orthorhombic MnCoO₄ in Imma, substitutional chromium impurity at the manganese site, on 1 of 4 sublattice sites
functional: r²SCAN
a-axis lattice constant: 5.587 Å
lattice parameter b: 5.707 Å
lattice parameter c: 7.908 Å
doped-site bond distance d_avg, averaged over the 6 nearest neighbours: 1.912 Å
change in cell volume per atom: 0.542 %

Ni3Sn in P63/mmc, Bi substituting for Sn, 1 in 6
functional: r²SCAN
a-axis lattice constant: 5.267 Å
lattice parameter c: 4.228 Å
doped-site bond distance d_avg, averaged over the 12 nearest neighbours: 2.669 Å
change in cell volume per atom: 1.325 %

cubic Ti₄As₃ in I4̄3d
functional: r²SCAN
a-axis lattice constant: 7.669 Å

tetragonal TaFePt₂ in P4/mmm, substitutional zinc impurity at the iron site, on 1 of 8 sublattice sites
functional: GGA-PBEsol
a-axis lattice constant: 3.812 Å
lattice parameter c: 3.940 Å
doped-site bond distance d_avg, averaged over the 12 nearest neighbours: 2.765 Å
change in cell volume per atom: 0.464 %

Sr2IrPt3Al4 in C222, Zn substituting for Pt (4-fold site), 1 in 9
functional: r²SCAN
a-axis lattice constant: 6.083 Å
lattice parameter b: 6.189 Å
lattice parameter c: 10.37 Å
doped-site bond distance d_avg, averaged over the 4 nearest neighbours: 2.533 Å
change in cell volume per atom: 0.624 %

cubic Nb₃Au in Pm3̄n, substitutional vanadium impurity at the niobium site, on 1 of 24 sublattice sites
functional: r²SCAN
a-axis lattice constant: 5.207 Å
doped-site bond distance d_avg, averaged over the 14 nearest neighbours: 3.007 Å
change in cell volume per atom: -0.554 %

monoclinic Sr₃IrO₆ in P2₁/c, substitutional yttrium impurity at the strontium site (8-fold site), on 1 of 12 sublattice sites
functional: r²SCAN
remark: not the ground state
a-axis lattice constant: 5.784 Å
lattice parameter b: 6.037 Å
lattice parameter c: 10.06 Å
doped-site bond distance d_avg, averaged over the 8 nearest neighbours: 2.531 Å
change in cell volume per atom: -1.369 %

rhombohedral BaFe₂B₂O₇ in R32, substitutional manganese impurity at the iron site, on 1 of 6 sublattice sites
functional: GGA-PBEsol
remark: not the ground state
a-axis lattice constant: 5.089 Å
lattice parameter c: 24.98 Å
doped-site bond distance d_avg, averaged over the 4 nearest neighbours: 1.870 Å
change in cell volume per atom: -2.583 %

bcc gold
functional: r²SCAN
a-axis lattice constant: 3.277 Å

rhombohedral Sc₄Ir₂Pt in R3̄m
functional: r²SCAN
a-axis lattice constant: 4.544 Å
lattice parameter c: 22.18 Å
calculated density: 9.537 g/cm^3
⟨d_NN⟩: 2.746 Å
minimum nearest-neighbour distance: 2.731 Å

hexagonal CeCuAl in P6̄2m
functional: GGA-PBEsol
a-axis lattice constant: 6.834 Å
lattice parameter c: 4.218 Å
calculated density: 6.735 g/cm^3
⟨d_NN⟩: 2.742 Å
minimum nearest-neighbour distance: 2.651 Å
experimental value: a = 7.176, c = 4.198 Å

orthorhombic Rb₂SnAs₂ in Ibam, substitutional gallium impurity at the tin site, Ga doping level: 25%
functional: r²SCAN
a-axis lattice constant: 7.490 Å
lattice parameter b: 14.09 Å
lattice parameter c: 6.855 Å
doped-site bond distance d_avg, averaged over the 4 nearest neighbours: 2.526 Å
change in cell volume per atom: -1.915 %